Q: What does PBE give for YNi<sub>2</sub>Si in P6<sub>3</sub>/mmc, no. 194?
A: The computed band gap on the k-point mesh, which may exceed the true gap (0 if below 0.1 eV) is 0.00 eV.

Task: estimate the PET-OMat-S (machine-learned potential) result for Hf<sub>2</sub>Nb<sub>2</sub>CN<sub>3</sub> in Pm, no. 6 (-0.75% equibiaxial strain in (001)).
Answer: atomic volume 11 Å³/atom

Q: What does r²SCAN give for Ni<sub>8</sub>PI in P-4, no. 81 (at the lattice parameters of Pd<sub>8</sub>PI)?
A: The magnetic moment per atom is 0.5 Bohr magnetons per atom.

Q: What does PBE give for ordered PtGe<sub>0.5</sub>Si<sub>0.5</sub> in Pmn2<sub>1</sub>, no. 31 (+0.5% equibiaxial strain in (010))?
A: The length of lattice vector a is 3.671 Å, the b lattice parameter is 5.765 Å, the c-axis lattice parameter is 6.123 Å, the density ρ is 12.58 g/cm^3, the average nearest-neighbor distance is 2.481 Å and the shortest Ge–X distance (X in the first shell) is 2.520 Å.

Task: estimate the r²SCAN result for ordered Sn<sub>0.375</sub>Ge<sub>0.625</sub> in Pm, no. 6 (-0.5% equibiaxial strain in (001)).
Answer: electronic density of states near the Fermi level (within about 0.2 eV) 0.083 states/eV per atom, strain energy E<sub>s</sub> 0.641 meV/atom and ⟨σ<sub>∥</sub>⟩ (tension positive) -0.614 GPa

Task: estimate the PBEsol result for ordered In<sub>0.5</sub>Al<sub>0.5</sub>Sb in P-4m2, no. 115 (uniaxial strain ε = +0.8% along [001]) (remark: without LO-TO splitting).
Answer: highest phonon wavenumber at q = 0 (without LO–TO splitting) 309 cm-1

Q: What does PBEsol give for InGaAl2O6 in P-3m1?
A: The formation energy from the elements is -2.4 eV per atom.

When Co (P63/mmc) is measured, the ordered moment is 1.71 μB (powder, for Co).
Task: estimate the r²SCAN result for alpha-cobalt in P6<sub>3</sub>/mmc, no. 194.
Answer: electronic density of states near the Fermi level (within about 0.2 eV) 0.759 states/eV per atom, avg. Fermi velocity v<sub>F</sub> 3.728 10⁵ m/s, spin polarization near the Fermi level -68.19 % and maximum local spin moment 1.788 μ_B